Simulation summary

crystal, symmetry, case, experiment, theory, remark, result
CSi7, Pmm2, -1.2% uniaxial strain along [010], -, GFN1-xTB (tight binding), -, atomic volume 19 Å³ per atom
CaSrZnN2, I4mm, -, -, HSE06, -, calculated E_gap 1.7 eV
MgCdZn5S7, R3m, -, -, SCAN+rVV10, doubtful: it includes the strain energy of another functional's geometry, E_f -1.0 eV per atom
Ru3Ta, P6_3/mmc, -, -, HSE06, -, wavenumber of the lowest-lying optical phonon at the Brillouin zone centre (negative if imaginary) 67.00 cm-1
AsCaP3Pd2, Imm2, "+2.4% biaxial strain in the (001) plane, other dimensions held", -, r2SCAN, -, average nearest-neighbor distance 2.405 Å; minimum first-shell distance around Pd 2.387 Å; longest Pd bond length in the first coordination shell 2.835 Å
CaAl2O4, P21/m, -, CaAl2O4 (P21/c): refractive index = 1.643 (at 589 nm), r2SCAN+D3(BJ), -, "wavenumber of the lowest-lying optical phonon at the Brillouin zone centre (negative if imaginary) 162.2 cm-1; orientationally averaged electronic relative permittivity εr,∞ 3.082; mean long-wavelength refractive index 1.756"
C6Si5Sn, P3m1, -0.8% biaxial strain in the (0001) plane, -, r2SCAN, -, wavenumber of the lowest-lying optical phonon at the Brillouin zone centre (negative if imaginary) 96.77 cm-1; average κL at room temperature 164.2 W m⁻¹ K⁻¹; basal-plane (⊥ c) lattice thermal conductivity at room temperature 214.3 W m⁻¹ K⁻¹; Tr(κL)/3 at room temperature with zero isotopic mass variance 205.6 W m⁻¹ K⁻¹
Ga5Nb2Zn, Cmmm, on the lattice of Hf2ZnGa5, -, HISS+SOC, -, calculated E_gap 0.0 eV
LuO4P, P4/nbm, -, "LuO4P (I41/amd): formation enthalpy = -1956 kJ/mol, or -3.378 eV/atom (powder, 298.15 K, oxide-melt solution calorimetry)", r2SCAN+D3(BJ), -, E_f -3.2 eV per atom
SSeTi3, Cmcm, on the lattice of Zr3SeS, -, PET-OMat-S (machine-learned potential), -, wavenumber of the lowest-lying optical phonon at the Brillouin zone centre (negative if imaginary) 45.10 cm-1
Cu2HgS3SeSi, Cm, -, -, HSE06, -, calculated E_gap 1.5 eV
LaPRh, I4_1md, -, -, HSE06, -, E_f -1.5 eV per atom
MgZnZr, P4/nmm, +1.2% biaxial strain in the (001) plane, -, HSE12s, -, atomic volume 20 Å³ per atom
ordered In0.5Al0.5P, P-4m2, -, -, GFN1-xTB (tight binding), -, atomic volume 24 Å³ per atom
Cu2NaPS3Se, Cm, -, -, r2SCAN, -, atomic volume 20 Å³ per atom
GeIn4STe6, P-3m1, on the lattice of GeSc4STe6, -, r2SCAN+rVV10, -, wavenumber of the lowest-lying optical phonon at the Brillouin zone centre (negative if imaginary) -109.9 cm-1